Simulation summary

formula	space group	system	functional	remark	result	observed
RuV7	I4/mmm	-4.5% strain applied along the [001] axis	r2SCAN+rVV10	-	cell volume per atom 12.9 Å^3/atom	-
Ba4PI5	Immm	-	DFT-PBEsol	-	ΔE_f -1.79 eV per atom	-
ordered CuIn0.5Al0.5S1.5Te0.25Se0.25	P1	at 2 GPa	DFT-HSE06	-	unit cell dimension a 6.694 Å; b 6.756 Å; unit-cell parameter c 7.787 Å; crystallographic density D_x 4.672 g/cm3; average nearest-neighbor distance 2.322 Å; minimum first-shell coordination distance d_min of S 2.251 Å	-
β-zinc pyrophosphate	-	-	DFT-PBEsol	-	electron effective mass m* 0.41 m_0	-
Cr2HfN	Cmmm	-	SevenNet-l3i5 (machine-learned potential)	doubtful: the cell is unstable against strain in DFT	arithmetic mean of the Voigt and Reuss shear moduli 60.73 GPa; E_Hill 164.5 GPa; Poisson's ratio (Voigt–Reuss–Hill average) 0.354; longitudinal sound speed in the polycrystalline material 5.237 km s⁻¹; speed of sound (shear waves, polycrystal) 2.487 km s⁻¹; elastic Debye temperature θ_D 358.6 K	-
LaGaO3	Pm-3m	-	TASK	-	electron effective mass m* 0.68 m_0	-
TcCsBr6	R-3m	-	DFT-PBEsol	-	D(E) averaged from about 0.2 eV below to about 0.2 eV above E_F 1.071 states/eV per atom	-
Mo2WTaS8	Cm	-2.4% biaxial strain parallel to (100)	r2SCAN+D3(BJ)	-	unit cell dimension a 25.23 Å; b 3.136 Å; unit-cell parameter c 5.435 Å; crystallographic density D_x 6.432 g/cm3; average nearest-neighbor distance 2.396 Å; minimum first-shell coordination distance d_min of Ta 2.416 Å	-
MgSr2SO6	Fm-3m	-	DFT (LDA)	-	theoretical minimum direct energy gap 2.638 eV	-
PbCaLi2Cl6	R3	-	WC	doubtful: it includes the strain energy of another functional's geometry	ΔE_f -1.82 eV per atom	-
MgLuPd4In2	R-3m	-	MACE-MPA-0 (machine-learned potential)	-	cell volume per atom 18.0 Å^3/atom	-
ScYSi	I4/mmm	-	BEEF-vdW	-	ΔE_f -0.66 eV per atom	-
Fe3Mg2Ge	R-3m	-	PET-OMat-S (machine-learned potential)	-	C44 54.90 GPa; Poisson's ratio (Voigt–Reuss–Hill average) 0.252; longitudinal sound speed in the polycrystalline material 5.622 km s⁻¹; speed of sound (shear waves, polycrystal) 3.238 km s⁻¹; elastic Debye temperature θ_D 438.8 K	-
Ga2AsPO6	R3m	-	LMBJ	-	electron effective mass m* 0.47 m_0	-
CoPdN3	R3c	on the lattice of CoPdO3	DFT-r2SCAN	-	average nearest-neighbor distance 1.841 Å; ⟨d⟩ from the N site to its 4 NNs 2.023 Å	-
ZnHg2SeTe2	P3m1	-	Stillinger-Weber (force field)	without LO-TO splitting	highest-frequency Γ mode without LO–TO splitting 294 cm⁻¹	-
Pt2B	Pnnm	at 4 GPa	optPBE-vdW	-	cell volume per atom 13.3 Å^3/atom	-
cesium uranate	I4/mmm	+0.75% biaxial strain parallel to (001)	r2SCAN+D3(BJ)	without LO-TO splitting	highest-frequency Γ mode without LO–TO splitting 675 cm⁻¹	-
Hf3Nb3Pt2	Pmm2	-4.5% uniaxial strain along [010], other dimensions held	PET-OMAD-S (machine-learned potential)	-	strain energy per atom 35.68 meV/atom; σ (uniaxial, tension positive) -14.97 GPa	-
Al2InC	P6_3/mmc	-	r2SCAN+rVV10	-	cell volume per atom 14.6 Å^3/atom	-
YSi2	Fm-3m	-	DFT-HSE06	-	cell volume per atom 23.6 Å^3/atom	YSi2 (P6/mmm): volume 17.71 Å³/atom (diffraction)
CdGa5Ba5	P-6m2	-	DFT-PBEsol	-	ΔE_f -0.41 eV per atom	-
Co6Ta2B	Fm-3m	non-spin-polarized	DFT-PBEsol	-	theoretical VBM–CBM gap 0.00 eV	-
YGe2	I41/amd	-2% biaxial strain in the (001) plane	DFT-r2SCAN	-	D(E) averaged from about 0.2 eV below to about 0.2 eV above E_F 0.340 states/eV per atom; strain energy per atom 8.937 meV/atom; average in-plane normal stress (+ tensile, − compressive) -3.409 GPa	-
C10H14MgN4O8	P-1	at 1 GPa	DFT (LDA)	-	theoretical VBM–CBM gap 2.91 eV	-
CeAs5	P2_1/m	-	PBEsol+D4	doubtful: it includes the strain energy of another functional's geometry	ΔE_f -0.41 eV per atom	-
NaKFrSb	P-3m1	-	DFT-r2SCAN	-	K_0 11 GPa	-
Zr2SnSrO6	R3	-	DFT-HSE06	-	cell volume per atom 16.0 Å^3/atom	-
CAuClSe	Cmcm	-1.5% biaxial strain in the (010) plane	DFT (LDA)	-	electron effective mass m* 0.96 m_0	-
PtNiAl2	Fm-3m	-	DFT-r2SCAN	-	D(E) averaged from about 0.4 eV below to about 0.4 eV above E_F 0.399 states/eV per atom	-
Mg2ScSbO6	R3	-	BEEF-vdW	-	K_0 153 GPa	-
CoMg2O3	Immm	-	rigid-ion Morse (force field)	not the ground state	arithmetic mean of the Voigt and Reuss shear moduli 98.71 GPa; E_Hill 247.0 GPa; highest zone-center phonon frequency of the computed cell 685.5 cm⁻¹; Poisson's ratio (Voigt–Reuss–Hill average) 0.251; longitudinal sound speed in the polycrystalline material 8.111 km s⁻¹; speed of sound (shear waves, polycrystal) 4.676 km s⁻¹	-